Computed values

PET-MAD-S 1.6 (machine-learned potential) predicts that orthorhombic ordered TiSi0.75Ge0.25 [Cmmm] has a frequency of the lowest Γ-point optical mode (negative values denote imaginary frequencies) of 102.3 cm⁻¹.
TM gives cubic MgLuCu2 [Fm-3m] a calculated electronic band gap of 0.00 eV.
GGA-PBEsol gives Mg2GeSiN4 [I-4] (remark: doubtful) a directionally averaged hole effective mass (harmonic mean) of 1.378 m0.
LDA (VWN) gives tetragonal CdTaN2 [P4/mmm] a density of electronic states g(E) within roughly 0.2 eV on either side of the Fermi level of 0.261 states/eV per atom and an average Fermi velocity of 6.633 10⁵ m/s.
PBEsol+SOC predicts that TiAlCo4 [F-43m] has a net magnetization of 0.49 μ_B/atom.
rev-vdW-DF2 predicts that Zr2Nb2Zn [I4/mmm] has a density of electronic states g(E) within roughly 0.2 eV on either side of the Fermi level of 1.020 states/eV per atom.
GGA-PBEsol predicts that L12 Ni3Al (uniaxial [001] strain of +1%) has a density of electronic states g(E) within roughly 0.2 eV on either side of the Fermi level of 0.898 states/eV per atom, an average Fermi velocity of 2.378 10⁵ m/s, a spin polarisation of the electronic states near the Fermi level of -38.58 %, a maximum spin magnetic moment on a single atom of 0.257 Bohr magnetons, a strain energy per atom of 0.492 meV/atom and a uniaxial stress σ (positive in tension) of 1.444 GPa. Measurements on unstrained Ni3Al (cubic Cu3Au type (L1_2), Pm-3m) find an ordered moment of 0.075 μB (for Ni, magnetisation).
HSE06 predicts that tetragonal LuTi2Ga4 [I4/mmm] (uniaxial [001] strain of +1.2%) has an atomic volume of 17.4 Å³/atom.
GGA-PBEsol predicts that orthorhombic NaCuSe [Cmcm] (at a pressure of 8 GPa) has a calculated electronic band gap of 1.07 eV.
HSE06 gives orthorhombic ordered Ge0.7Si0.3 [Imm2] a ΔH_f of 0.01 eV/atom.
MACE-MPA-0 (machine-learned potential) gives cubic TiTaMnPt [F-43m] (remark: without LO-TO splitting) a highest-frequency Γ mode without LO–TO splitting of 216 cm⁻¹.
optB88-vdW predicts that tetragonal Cs2Li2SSe [P4mm] has an atomic volume of 27.2 Å³/atom.
GGA-PBEsol predicts that hexagonal SrPtCu [P-6m2] (same cell size and shape as SrPtZn) has a resistivity–mean free path product in the basal plane of 13.36 10⁻¹⁶ Ω m² and a c-axis resistivity–mean free path product of 39.90 10⁻¹⁶ Ω m².
GGA-PBEsol predicts that Rh5Sn [R32] has a resistivity–mean free path product in the basal plane of 11.63 10⁻¹⁶ Ω m², a c-axis resistivity–mean free path product of 10.22 10⁻¹⁶ Ω m², a polycrystalline Poisson's ratio ν (Hill average) of 0.355, a polycrystalline longitudinal sound velocity of 5.425 km s⁻¹, a transverse elastic wave velocity in the polycrystal of 2.569 km s⁻¹ and an elastic-constant Debye temperature T_D of 353.3 K.
LDA predicts that orthorhombic VMo5 [Cmmm] has a density of electronic states g(E) within roughly 0.2 eV on either side of the Fermi level of 0.551 states/eV per atom.
PBEsol0+SOC gives tetragonal Hg4SSeTe2 [I-42m] (uniaxial [110] strain of -1.2%) an atomic volume of 29.7 Å³/atom.
r²SCAN+rVV10 gives rhombohedral BaTiO3 [R3m] (+1.6% biaxial strain in the (0001) plane) an atomic volume of 13.2 Å³/atom. As measured, unstrained BaTiO3 (R3m) has a volume of 12.84 Å³/atom (diffraction).
HSE06 predicts that trigonal SnSiC [P-3m1] (uniaxial [1-100] strain of +1.5%) has a strain energy per atom of 2.523 meV/atom and a uniaxial stress σ (positive in tension) of 3.022 GPa.
v2-sregTM predicts that rhombohedral ordered InP0.5Sb0.5 [R3m] (at a pressure of 6 GPa) has a density of electronic states g(E) within roughly 0.2 eV on either side of the Fermi level of 0.026 states/eV per atom.
LDA gives Sn2PbTe3 [P6322] a density of electronic states g(E) within roughly 0.4 eV on either side of the Fermi level of 0.182 states/eV per atom and a Γ-point frequency of the computational cell's topmost phonon branch of 128.2 cm⁻¹.
r²SCAN gives tetragonal BaAgGa3 [I-4m2] a density of electronic states g(E) within roughly 0.2 eV on either side of the Fermi level of 0.415 states/eV per atom.
PBEsol+D3 predicts that monoclinic CsAgAlF6 [C2] has a density of electronic states g(E) within roughly 0.2 eV on either side of the Fermi level of 0.687 states/eV per atom.
r²SCAN+SOC predicts that monoclinic TiHfMoSi6 [P2] has a density of electronic states g(E) within roughly 0.2 eV on either side of the Fermi level of 0.248 states/eV per atom.
r²SCAN+D3(BJ) predicts that monoclinic SrBiBS4 [C2/m] (remark: doubtful: it includes the strain energy of another functional's geometry) has a ΔH_f of -1.14 eV/atom.